{"formula": "NbS2H", "case": "nanosheet", "xc": "TASK", "ionization energy [eV]": 6.97}
{"formula": "LaAlTeSe", "sg": "Pm", "case": "(3+3) SL", "xc": "PBEsol", "shear modulus (Hill average) [GPa]": 35.57, "Young's modulus (Hill average) [GPa]": 88.72, "Poisson's ratio (Hill average)": 0.247, "longitudinal speed of sound in a polycrystal [km/s]": 4.235, "transverse speed of sound in a polycrystal [km/s]": 2.455, "elastic Debye temperature [K]": 273.1}
{"formula": "Co2Cu3Pd3", "sg": "Pmmn", "case": "2 + 2 superlattice", "xc": "MACE-MPA-0 (machine-learned potential)", "formation energy [eV/atom]": 0.08}
{"formula": "MoPt2", "sg": "Immm", "xc": "PET-MAD-S 1.6 (machine-learned potential)", "formation energy [eV/atom]": -0.38}
{"formula": "PtMn2Ni2", "sg": "P4/n", "case": "(2+2) SL", "xc": "PBEsol", "density of states within about 0.4 eV of the Fermi level [states/eV per atom]": 1.427}
{"formula": "TaPtSe4", "sg": "P-3m1", "case": "2 + 2 superlattice", "xc": "rev-vdW-DF2", "calculated band gap [eV]": 0.00}
{"formula": "Y2C3N6", "sg": "C2/m", "xc": "PET-OMAD-S (machine-learned potential)", "bulk modulus [GPa]": 105}
{"formula": "Rh3Ir", "sg": "P6_3/mmc", "xc": "PBEsol", "formation energy [eV/atom]": 0.04}
{"formula": "FeCo2Zn", "sg": "Fm-3m", "xc": "HSE06", "remark": "doubtful: it includes the strain energy of another functional's geometry", "formation energy [eV/atom]": -0.06}
{"formula": "CsRbZn2SbP", "sg": "P-3m1", "case": "(2+2) SL", "xc": "PBEsol", "volume [Å³/atom]": 30.3}
{"formula": "ordered Zn0.5Cd0.5Se", "sg": "R3m", "case": "(2+2) SL", "xc": "HSE06", "calculated band gap [eV]": 1.67, "experiment": "Zn0.5Cd0.5Se (alloy, F-43m): band gap 2.1 eV (experimental value quoted from Adachi's 2009 compilation)"}
{"formula": "Zn2Pt3", "sg": "R-3m", "xc": "PBEsol", "formation energy [eV/atom]": -0.18}
{"formula": "Mn2Mo2Fe", "sg": "P4/m", "case": "(1+1) SL", "xc": "SevenNet-l3i5 (machine-learned potential)", "bulk modulus [GPa]": 220}
{"formula": "Sr4Hg3Ga", "sg": "Pmm2", "xc": "HSE03", "volume [Å³/atom]": 33.7}
{"formula": "SrPbH2O2ClBr", "sg": "P3m1", "case": "(1+1) SL", "xc": "SCAN", "formation energy [eV/atom]": -1.76}
{"formula": "Mo2NiPt", "sg": "Pmm2", "case": "(1+1) SL", "xc": "PBEsol", "density of states within about 0.4 eV of the Fermi level [states/eV per atom]": 0.753, "shear modulus (Hill average) [GPa]": 125.2, "Young's modulus (Hill average) [GPa]": 327.4, "highest zone-centre vibration of the computed cell [cm⁻¹]": 240.6, "Poisson's ratio (Hill average)": 0.308, "longitudinal speed of sound in a polycrystal [km/s]": 5.822}
{"formula": "W2Ag2CuAl3", "sg": "P4mm", "xc": "r2SCAN", "remark": "doubtful: the average over energy may be far from the value at the Fermi level itself, and can even change the other way", "density of states within about 0.4 eV of the Fermi level [states/eV per atom]": 0.549}
{"formula": "MgGeP2", "sg": "R3m", "xc": "r2SCAN", "formation energy [eV/atom]": -0.25}
{"formula": "CoCuAuNi2", "sg": "P4mm", "case": "(1+1) SL", "xc": "PBEsol+DMFT", "largest lasting moment of a d shell in the paramagnet [μB]": 1.405, "largest instantaneous moment of a d shell [μB]": 1.773, "mass enhancement of the quasiparticles": 4.086}
{"formula": "tetragonal YNbO4", "xc": "MN12-SX", "median energy of the optical transitions [eV]": 10.21}
{"formula": "Mg2CoCd3", "sg": "R-3m", "xc": "optPBE-vdW", "net magnetic moment [μB/atom]": 0.12}
{"formula": "ordered Zr2Si0.5Ge0.5", "sg": "P4/nbm", "case": "(1+1) SL", "xc": "PET-OMat-S (machine-learned potential)", "formation energy [eV/atom]": -0.76}
{"formula": "BaSrEuBi2", "sg": "P2/m", "case": "(1+1) SL", "xc": "HSE06", "net magnetic moment [μB/atom]": 1.40}
{"formula": "Ba2Cd", "sg": "I4/mmm", "xc": "HSE06", "calculated band gap [eV]": 0.00}